formula	space group	functional	result	measured
triclinic Ag8PtB7C32N32	P1	HSE06	calculated least direct gap 0.06 eV	-
monoclinic SnLa2I8	C2/m	HSE06	calculated least direct gap 2.56 eV; calculated band gap with spin-orbit coupling 2.30 eV	-
Li4Ni3V2Sb3O16	Cm	r2SCAN+U	calculated least direct gap 1.07 eV	-
orthorhombic Ag5SbS4	Cmc21	HSE06	calculated least direct gap 1.56 eV; calculated band gap with spin-orbit coupling 1.53 eV	band gap = 1.62 eV (stephanite, powder, diffuse reflectance spectroscopy)
orthorhombic GaInAsP	Pmm2	HSE06	calculated least direct gap 1.15 eV	-
B-Nb2O5	-	HSE06	calculated least direct gap 4.22 eV	Nb2O5 (orthorhombic T-phase, Pbam): band gap = 3.42 eV (powder, UV-vis spectroscopy)
monoclinic SiSe2	P21/c	HSE06	calculated least direct gap 3.25 eV	-
cubic Zn3N2	Ia-3	r2SCAN+rVV10	calculated least direct gap 0.12 eV	Zn3N2 (cubic anti-bixbyite, Ia-3): optical gap = 1.31 eV (film, optical transmittance and reflectance)
monoclinic ZrLa2O5	C2/c	HSE06	calculated least direct gap 4.85 eV	-
rhombohedral InBi3Se6	R3m	HSE06+D3	calculated least direct gap 0.77 eV; density 7.63 g/cm³; energy above competing phases 2 meV/atom	-
KZn4Sb3O12	R3	HSE06	calculated least direct gap 3.89 eV	-
Ba2ZnAs2	Ibam	HSE06	calculated least direct gap 1.36 eV; calculated band gap with spin-orbit coupling 1.14 eV	-